Computed values

| formula | space group | system | functional | remark | result | experimental value |
|---|---|---|---|---|---|---|
| beta-BaHfP₂O₈ | - | - | PBEsol | without LO-TO splitting | ω_max(Γ) 1187 cm⁻¹ | - |
| ZrSnSSe₃ | P3m1 | at 0.5 gigapascals | rVV10 | without LO-TO splitting | ω_max(Γ) 287 cm⁻¹ | - |
| Li3As | Pm-3n | - | HSE06 | - | calculated direct gap E_g,dir 1.528 eV | - |
| SrCuIn3 | I4mm | on the lattice of LaCuIn3 | PBEsol | - | average DOS within approximately ±0.2 eV of the Fermi level 0.355 states/eV per atom; direction-averaged Drude plasma frequency 5.998 eV; intraband plasma frequency ω_p (E ∥ ab) 6.014 eV; free-carrier plasma energy in the c direction 5.965 eV; mean ρ_0 × λ over crystal directions 13.21 10⁻¹⁶ Ω m²; basal-plane resistivity scaling figure of merit (ρ_0λ) 12.90 10⁻¹⁶ Ω m² | - |
| LaRhAl₅ | P4/mmm | - | PET-OMAD-S (machine-learned potential) | - | c44 58.87 GPa; Hill-averaged Poisson ratio 0.233; longitudinal wave velocity of the polycrystalline aggregate 5.900 km/s; transverse wave speed c_T in a polycrystalline solid 3.482 km/s; Θ_D (elastic) 431.8 K | - |
| CaZnSn | P6₃mc | at 0.5 gigapascals | OFR2 | - | volume 23 A^3/atom | CaZnSn (P63mc) at ambient pressure: volume = 23.86 Å³/atom (diffraction) |
| KGeO6I | P312 | +2.4% uniaxial strain along [1-100] | PBEsol0 | - | volume 14 A^3/atom | - |
| Mo2GaC MAX phase | P63/mmc | +2% uniaxial strain along [1-100], other dimensions held | r2SCAN | - | lowest optical phonon frequency at Γ (imaginary shown as negative) 77.75 cm⁻¹ | - |